Computed values

Within PBEsol, tetragonal ordered Hf0.5Zr0.5SiO4 [#119] (remark: doubtful) is found to have an electron effective mass m* of 1.98 m0.
Within AM05, SnGeCO [P3m1] (remark: doubtful) is found to have an electronic density of states near the Fermi level (within about 0.2 eV) of 0.070 states/eV per atom.
Within HSE06, orthorhombic ordered Ge0.125Si0.875 [#35] (under 1.5 GPa pressure) is found to have a computed minimum direct band gap of 0.952 eV.
Within PBEsol, cubic Ba4Sb3 [#220] (cell parameters taken from Ba4Bi3) is found to have a computed band gap of 0.0 eV.
Within PET-OMat-S (machine-learned potential), Sb2AlAs3 [P3m1] (remark: without LO-TO splitting) is found to have a highest optical phonon frequency at Γ of 375 1/cm.
Within PBE, Al3GaSb2As2 [Fmm2] (+1.6% biaxial strain in the (001) plane, other dimensions held) is found to have an orientationally averaged effective hole mass (harmonic average) of 0.107 m0, an E(ε) − E(0) of 5.199 meV/atom and an average in-plane stress (σ_xx + σ_yy)/2 (tensile > 0) of 1.900 GPa.
CdZnSc4O8 [F-43m] was studied in PBE, where its orientationally averaged effective hole mass (harmonic average) equals 0.945 m0.
2H-niobium disulfide (under 8 GPa pressure) was studied in PBE+D3(BJ) (remark: without LO-TO splitting), where its highest optical phonon frequency at Γ equals 428 1/cm. Experiment gives NbS2 (3-layer polytype, R3m) at ambient pressure a highest zone-centre phonon of 450 cm⁻¹ (Raman spectroscopy).